First-principles data

| Formula | Space group | Case | Functional | Remark | Result | experiment |
|---|---|---|---|---|---|---|
| AcTlI | - | neutral point defect v_I in a sheet, supercell of 24 atoms | DFT (r2SCAN) | - | total magnetic moment per cell 1 Bohr magnetons; largest local spin magnetic moment μ_spin 0.062 Bohr magnetons | - |
| NbWMo2Te8 | Pm | As substituting for Te (site 7 of 8), 1 in 32 | r²SCAN+D3(BJ) | - | lattice constant a 6.433 Å; b lattice parameter 3.494 Å; cell length c 13.76 Å; mean distance between the dopant and its 3 nearest neighbours 2.583 Å; lattice volume change on a per-atom basis 0.497 % | - |
| BaCa3Ir | #166 | point defect Sr_Ba, substituted fraction x = 1/7 | DFT (r2SCAN) | - | substitution energy E_sub -0.01 eV | - |
| MgLa2SiO6(100) | #87 | 10.7 Å thick layer | DFT (r2SCAN) | - | ionization potential (IP) 6.22 eV | - |
| Nb2CSi | #194 | substitutional vanadium impurity at the Nb site, substituted fraction x = 1/16 | hybrid DFT (HSE06) | - | DOS near EF (about ±0.4 eV) 0.295 states/eV per atom | - |
| ZnMoO4 | P2/c | Rh substituting for Zn, 1 in 4 | hybrid DFT (HSE06) | - | calculated maximum gap around the Fermi energy 1.701 eV; calculated ε(lowest unoccupied) − ε(highest occupied) 0.000 eV; total magnetic moment per cell 1 Bohr magnetons; largest local spin magnetic moment μ_spin 0.352 Bohr magnetons | undoped ZnMoO4 (wolframite, P2/c): band gap 3.22 eV |
| La2Pt4PdGa3 | #21 | - | DFT (r2SCAN) | - | DOS near EF (about ±0.4 eV) 0.462 states/eV per atom | - |
| Ba5As2 | #2 | neutral point defect v_Ba (4-fold site), supercell of 28 atoms | DFT (r2SCAN) | - | mean outward displacement of first-shell atoms from the defect site 0.284 Å; largest atomic shift in the host crystal 0.658 Å | - |
| Nb3W(0001) | #166 | 5.6 Å thick layer | PET-MAD-S 1.6 (machine-learned potential) | - | specific surface energy 2.93 J m-2 | - |
| In3GaAl2P6 | #6 | - | RS-DDH | - | calculated maximum gap around the Fermi energy 2.093 eV; calculated ε(lowest unoccupied) − ε(highest occupied) 2.093 eV | - |
| Zr6GeBi2(10-10) | #189 | 6.6 Å thick layer | DFT (LDA) | doubtful: the average over energy may be far from the value at the Fermi level itself, and can even change the other way | DOS near EF (about ±0.2 eV) 1.073 states/eV per atom | - |
| Mg3Zr | #123 | neutral point defect v_Mg (next to 12 Mg), supercell of 48 atoms | DFT (r2SCAN) | - | mean outward displacement of first-shell atoms from the defect site -0.023 Å; largest atomic shift in the host crystal 0.056 Å | - |
| Ta6PdRhPt4 | #139 | - | DFT (r2SCAN) | - | bulk modulus 256 GPa | - |
| Mg4In2AsPN8 | Pm | - | DFT (r2SCAN) | - | volume per atom 12.3 Å3/atom | - |
| CaPtGeSi2 | #107 | - | r²SCAN+SOC | - | volume per atom 18.3 Å3/atom | - |
| HfPt2S6 | #148 | 2D form, 1-layer-thick film | r²SCAN+D3(BJ)-ATM | - | hole effective mass (harmonic mean over directions) 2.334 m₀ | - |
| Ti2NbMo5 | #139 | neutral point defect v_Mo (next to 2 Mo, 2 Nb and 4 Ti), 32-atom supercell, referenced to the pure elements | AM05 | doubtful: it includes the strain energy of another functional's geometry | formation enthalpy 3.12 eV | - |
| hexagonal perovskite CsVCl3(10-10) | - | 12.4 Å thick layer | hybrid DFT (HSE06) | not the ground state | specific surface energy 0.10 J m-2 | - |
| TaWS3Se | Pm | sheet, 3 layers | vdW-DF2 | doubtful | electron work function 5.89 eV | - |
| Ag3Al5(010) | #8 | 4.4 Å thick layer | DFT (LDA) | - | DOS near EF (about ±0.2 eV) 0.350 states/eV per atom | - |
| Ag3PS4 | Pmn21 | Rh substituting for P, 1 in 4 | DSH | - | calculated maximum gap around the Fermi energy 1.697 eV; calculated ε(lowest unoccupied) − ε(highest occupied) 1.697 eV | undoped Ag3PS4 (Pmn21): optical gap 2.43 eV (at room temperature, by diffuse reflectance) |
| BaTaIr | #129 | - | r²SCAN-L | - | DOS near EF (about ±0.4 eV) 0.899 states/eV per atom | - |
| Ni3Cu4(100) | #12 | 10.8 Å thick layer | r²SCAN+rVV10 | - | electron work function 4.46 eV | - |
| MgHgZn2Te3Se | #1 | - | DFT (r2SCAN) | - | CBM effective mass 0.11 m₀ | - |